At the DFT (PBEsol) level, BeZn₃Cd₆S₂Te₈ (P1, no. 1) shows an atomic volume of 28.7 Å³ per atom.

Experiment gives unstrained Sb4Te3 (R-3m) a volume of 31.50 Å³/atom (293 K, diffraction). At the r2SCAN+D3(BJ) level, Sb4Te3 (R-3m) (+1.2% uniaxial strain along [0001]) shows an atomic volume of 32.3 Å³ per atom.

At the DFT (PBEsol) level, ZrCo₂Sb₂ (P-3m1, no. 164) (at 3 GPa) shows an atomic volume of 17.4 Å³ per atom.

At the DFT (r2SCAN) level, spinel MgCo₂O₄ shows an atomic volume of 9.4 Å³ per atom.

According to r2SCAN-L, CoCu3Al6 (P3m1) has an atomic volume of 14.2 Å³ per atom.

According to r2SCAN-L, W₂RuPt₉ (P4/mmm, no. 123) has an atomic volume of 15.5 Å³ per atom.

At the PET-OMat-S (machine-learned potential) level, Ni₃In (P6₃/mmc, no. 194) (-1.6% uniaxial strain along [0001]) shows an atomic volume of 12.9 Å³ per atom.

According to DFT (r2SCAN), Ni₃C₂ (P4/mbm, no. 127) (at 6 GPa) has an atomic volume of 8.6 Å³ per atom.